[DFT (r2SCAN)] Mg2SiO4 (P-3m1), N substituting for O (site 1 of 2), 1 in 24: net spin moment of the cell = 1 μB, largest spin moment on one atom = 0.480 μB
[WC] Si3H, isolated sheet, outermost H replaced by F: electron affinity = 5.8 eV
[DFT-PBE] AgCuAl2 (R3m), Au incorporated on the Cu sublattice (AuCu), with 11.1% gold: density of states within about 0.4 eV of the Fermi level = 0.319 states/eV per atom
[hybrid DFT (HSE06)] Bi2Te3 (R-3m): calculated band gap = 0.6 eV [measured: band gap = 0.15 eV (rhombohedral tetradymite, spectroscopy)]